DFT results

Q: What does DFT (LDA) give for rhombohedral Al3 Ga1 N4 (space group R3m, rhombohedral)?
A: The calculated lowest direct band-gap energy E_dir is 3.213 eV.
In the lab, Al0.75Ga0.25N (alloy, wurtzite, P63mc) shows a band gap of 5.25 eV (film, 300 K, deep-UV photoluminescence).

Task: estimate the HSE06+D3(BJ) result for hexagonal S4 W1 Zr1 (space group P-6m2, hexagonal).
Answer: softest optical mode frequency at q = 0 (negative if unstable) 36.74 1/cm